DFT results

* Sr<sub>2</sub>HfSnO<sub>6</sub> (C2/m): r²SCAN-L calculated bandgap 4.51 eV
* Nb<sub>3</sub>Si<sub>2</sub> (P4/mbm), -3% (110) biaxial strain, out-of-plane dimension fixed: r2SCAN ⟨d<sub>NN</sub>⟩ 2.482 Å, shortest Si–neighbor distance in the first coordination shell 2.340 Å, distance from silicon to the furthest atom in its first coordination sphere 2.636 Å
* K<sub>2</sub>Li<sub>4</sub>SbAs (Pmm2), +1.5% biaxial strain parallel to (001): r2SCAN median optical transition energy 3.957 eV, energy relative to the unstrained structure 1.271 meV per atom, average of the two in-plane principal stresses (tension taken as positive) 0.695 GPa
* Ag2GeS3 (Cmc21), +2.4% biaxial strain in the (100) plane: GW (G0W0 from r²SCAN) calculated bandgap 1.43 eV [experiment: unstrained Ag2GeS3 (Cmc21): band gap 2.04 eV (powder, UV-vis diffuse reflectance)]